Computed values

| Crystal | Symmetry | System | lab value | Functional | Remark | Result |
|---|---|---|---|---|---|---|
| zinc blende aluminum phosphide(110) surface | - | film 5.8 angstroms in thickness | bulk AlP (zincblende, F-43m): smallest direct gap = 3.62 eV (300 K, excitonic gap, photoluminescence) | PBE | - | calculated smallest direct gap 0.584 eV |
| Hf3NbN4 | Pm-3m | Se substituting for N (next to 4 Hf and 2 Nb), 6.25% Se | - | PBEsol | - | density of states within about 0.4 eV of the Fermi level 0.342 states/eV per atom |
| monoclinic ordered Hf0.5Ti0.5S0.5Se1.5 | C2/m | - | - | rev-vdW-DF2 | - | formation energy -1.33 eV per atom |
| In3P2Sb | P3m1 | - | In3P2Sb (alloy, F-43m): highest zone-centre phonon = 295 cm⁻¹ (film, room-temperature Raman scattering) | PBEsol | without LO-TO splitting | highest zone-center phonon frequency 308 cm⁻¹ |
| ZrMoN2 | P-6m2 | - | - | LDA | - | density of states within about 0.4 eV of the Fermi level 0.423 states/eV per atom |
| GeSi2N4 | P21/m | (010) surface, 4.4 Å film | - | HSE06@PBE | - | calculated band gap 1.87 eV |
| SnPtSe4 | P-3m1 | In substituting for Sn, 1 in 4 | - | SCAN | - | density of states within about 0.4 eV of the Fermi level 0.154 states/eV per atom |
| SnSiO4 | Cmmm | (010) surface, 9.6 Å film | - | HSE06@PBE | - | calculated smallest direct gap 3.298 eV |
| monoclinic Ge5C3 | Cm | - | - | PBEsol | - | lattice constant a 10.92 Å; lattice constant b 3.364 Å; lattice constant c 6.321 Å; density 5.760 g/cm³; mean distance to the nearest neighbour 1.902 Å; β of the conventional cell 97.38 ° |
| rutile-type zirconia(001) surface | - | film 8.1 angstroms in thickness | bulk ZrO2 (monoclinic, P21/c): smallest direct gap = 5.3 eV (electron energy loss spectroscopy) | HSE06@PBE | - | calculated smallest direct gap 4.995 eV |
| copper | - | film, in (001) orientation,, approx. thickness 11 Å, Pd instead of the outermost Cu | - | optB86b-vdW | - | work function 5.37 eV |
| tetragonal Nb3B2 | P4/mbm | - | - | AM05 | - | density of states within about 0.4 eV of the Fermi level 0.328 states/eV per atom |
| CoNiSi4 | R-3m | neutral Co vacancy, 24-atom cell | - | LDA | - | density of states within about 0.4 eV of the Fermi level 0.273 states/eV per atom |
| rutile-type silica(100) surface | - | film 14.8 angstroms in thickness | SiO2 (amorphous): ionisation energy = 9.4 eV | r²SCAN | - | ionization potential 9.01 eV |
| tetragonal cesium tetrabromopalladate(II) | P4/mmm | - | - | PBE | - | density 3.662 g/cm³; mean distance to the nearest neighbour 2.845 Å; lattice constant a 7.943 Å; lattice constant c 4.972 Å; mean distance from Cs to its 8 nearest neighbours 3.765 Å |
| delta′-LiAl3(311) surface | Pm-3m | film 12.1 angstroms in thickness | - | PBE+D3(BJ) | doubtful: it includes the strain energy of another functional's geometry | surface energy 1.30 J/m² |
| W2Re2S4TeSe3 | Pm | - | - | PBE+D3(BJ) | - | density of states within about 0.4 eV of the Fermi level 0.393 states/eV per atom |
| monoclinic ordered Hf0.5Zr0.5O2 | Pc | neutral Zr-on-Hf antisite, 24-atom supercell, elemental reference states | - | PBEsol | doubtful | formation energy 0.35 eV |
| In2PAs | P213 | (001) surface, 11.1 Å film | - | PBE+D3 | - | ionization potential 4.91 eV |
| rhombohedral GST124 | R-3m | neutral Ge-on-Te antisite (next to 3 Sb and 3 Te), 28-atom supercell | - | r²SCAN | - | mean outward shift of the defect site's first shell of neighbours -0.185 Å; largest shift of a host atom 0.428 Å |
| orthorhombic TaWO4(010) surface | Cmmm | film 14.2 angstroms in thickness | - | PBE | - | density of states within about 0.2 eV of the Fermi level 0.438 states/eV per atom |
| monoclinic GePbSi2C3Sn | Cm | - | - | PBEsol | - | formation energy 0.62 eV per atom |
| hexagonal WCr2P3 | P-6m2 | - | - | r²SCAN | - | volume 12.9 Å³ per atom |
| Sc2GaAl3N6 | C2/m | - | - | PBEsol | doubtful: it includes the strain energy of another functional's geometry | formation energy -1.26 eV per atom |